* MnFe3Se4 in P-42m, #111: HSE06 (remark: doubtful) mean atomic volume 24.9 Å3/atom
* Ruddlesden–Popper La3Co2O7: r2SCAN+rVV10 (remark: doubtful) mean atomic volume 12.0 Å3/atom
* CaGd3Se4 in Cmmm: PBEsol (remark: not the ground state) mean atomic volume 24.1 Å3/atom
* Ta4CoNi in Cccm: PBEsol mean atomic volume 15.1 Å3/atom
* Na2ZrSeO6 in R-3, -1% biaxial strain in the (0001) plane: PBEsol mean atomic volume 11.0 Å3/atom
* Cs4BiAsO5 in Cm, #8: PBEsol mean atomic volume 26.0 Å3/atom
* Sc4PdAg2Ga in R-3m, #166: r2SCAN-L mean atomic volume 19.2 Å3/atom
* La2NBi in P4/nmm, #129: SevenNet-0 (machine-learned potential) mean atomic volume 28.1 Å3/atom
* rocksalt AlN, -0.75% axial strain in the [001] direction: HSE06 mean atomic volume 8.2 Å3/atom; vs experimental value: unstrained AlN (P63mc): volume = 10.43 Å³/atom (diffraction)
* TeSe3O8 in C2: PBEsol mean atomic volume 14.0 Å3/atom
* SrTiO3 in Amm2, #38: r2SCAN mean atomic volume 12.0 Å3/atom; vs experimental value: SrTiO3 (Pm-3m): volume = 11.85 Å³/atom (diffraction)
* TiCoPtAl in F-43m, #216, +2.4% axial strain in the [001] direction: PET-OMat-S (machine-learned potential) mean atomic volume 14.2 Å3/atom
* Zn2Ge3 in C2/m: PET-OMat-S (machine-learned potential) mean atomic volume 18.4 Å3/atom
* CrRuTe in Cmcm, at 4 GPa: LDA mean atomic volume 17.8 Å3/atom
* Cu8Co in I4/mmm: GAM mean atomic volume 12.5 Å3/atom
* MnFeCo2Pd4 in Pmm2, #25: PBEsol mean atomic volume 13.1 Å3/atom
* Cs2GeCl5Br in I4mm, #107, +1.5% axial strain in the [001] direction: PBEsol mean atomic volume 30.2 Å3/atom
* W2O5 in C2/c, #15: PBEsol mean atomic volume 11.8 Å3/atom
* Ba2CuNi3P8 in P-4m2, #115: SevenNet-l3i5 (machine-learned potential) mean atomic volume 18.3 Å3/atom
* W4Ta3Mo9 in Pm-3m, #221, +1.6% (110) biaxial strain: PBEsol mean atomic volume 16.1 Å3/atom
* CuIn2AsSe2 in I-4m2, #119: r2SCAN+SOC mean atomic volume 25.9 Å3/atom
* Y6AsP4Bi in C2/m: r2SCAN mean atomic volume 24.6 Å3/atom
* Ti3TaC2N2 in R-3m, +1.5% biaxial strain in the (10-10) plane: PET-OMAD-S (machine-learned potential) mean atomic volume 10.1 Å3/atom
* TaV3Co4Ge4 in Cc, #9: r2SCAN mean atomic volume 12.9 Å3/atom